DFT results

As measured, CoZrF6 (R-3) has a volume of 15.07 Å³/atom (diffraction). r2SCAN+U predicts that rhombohedral CoZrF6 has an atomic volume of 15.1 Å³/atom.

DFT (r2SCAN) gives the palladium silver selenide Pd12Ag6Se in R-3 an atomic volume of 15.7 Å³/atom.

DFT (r2SCAN) predicts that intermetallic La9Ga4 in I4/m has an atomic volume of 30.8 Å³/atom.

r2SCAN+U gives SrCaNi(PO4)2 in P-1 an atomic volume of 12.5 Å³/atom.